Simulation summary

At the PBEsol level, PdSi₄ (space group Ccce, No. 68) shows a B0 of 133 GPa.

At the PBEsol level, ordered Sn₀.₇₅Si₀.₂₅ (space group P4̄m2, No. 115) shows a B0 of 50 GPa.

According to EAM (force field), AgNiCu2 (space group Cm) has a B0 of 113 GPa.

According to PBE, NbMo (space group Pm3̄m, No. 221) has a B0 of 216 GPa.

According to GFN1-xTB (tight binding), GaN (space group P63/mmc) (at 10 GPa) has a B0 of 141 GPa. As measured, GaN (wurtzite, P63mc) at ambient pressure has a bulk modulus of 210 GPa (Brillouin scattering).

According to PBE, Al₃PAs₂ (space group Imm2, No. 44) has a B0 of 72 GPa.

According to r2SCAN, HgTe (space group F4̄3m, No. 216) has a B0 of 40 GPa. Measurements on it find a bulk modulus of 42.3 GPa.

According to PET-OMat-S (machine-learned potential), RuPtPdNi (space group Pmmm, No. 47) has a B0 of 219 GPa.

According to PBE+D3(BJ), InBNP (space group P6̄m2, No. 187) has a B0 of 66 GPa.

According to MACE-MPA-0 (machine-learned potential), KLiTi₄O₈ (space group F4̄3m, No. 216) has a B0 of 129 GPa.

According to r2SCAN+rVV10, ordered W₀.₅Mo₀.₅S₂ (space group P6̄m2, No. 187) has a B0 of 59 GPa.

At the PBEsol level, maldonite (Au₂Bi) shows a B0 of 122 GPa.

At the SevenNet-0 (machine-learned potential) level, BaAg2O2 (space group P-3m1) (remark: doubtful: it relaxed to a cell whose proportions differ from the given one's by over 8%) shows a B0 of 70 GPa.

According to PET-OMat-S (machine-learned potential), PbTiN₂ (space group R3̄m, No. 166) has a B0 of 148 GPa.

According to MACE-MPA-0 (machine-learned potential), Ti4VCN4 (space group Immm) has a B0 of 276 GPa.

At the MACE-MPA-0+D3(BJ) (machine-learned potential) level, Ga₃ScO₆ (space group R32, No. 155) shows a B0 of 193 GPa.

According to MACE-MPA-0 (machine-learned potential), K2La2Si3O10 (space group I4/mmm) has a B0 of 119 GPa.

At the EAM (force field) level, Fe₂CoPt (space group P6̄m2, No. 187) shows a B0 of 179 GPa.

According to MACE-MPA-0 (machine-learned potential), TiMoRu₂ (space group P4/mmm, No. 123) has a B0 of 261 GPa.

According to SevenNet-l3i5 (machine-learned potential), GdGa₂AlO₆ (space group Cm, No. 8) has a B0 of 125 GPa.

According to PET-OMat-S (machine-learned potential), Fe (space group Fm3̄m, No. 225) has a B0 of 108 GPa. Experiment gives Fe (bcc, Im-3m) a bulk modulus of 168 GPa.

At the PET-OMat-S (machine-learned potential) level, ScZn₃Ag₄ (space group Im3̄m, No. 229) shows a B0 of 77 GPa.

At the PBEsol level, GaB₂N₂P (space group P3m1, No. 156) shows a B0 of 209 GPa.

At the r2SCAN+D4 level, Al₃BP₄ (space group P4̄3m, No. 215) shows a B0 of 105 GPa.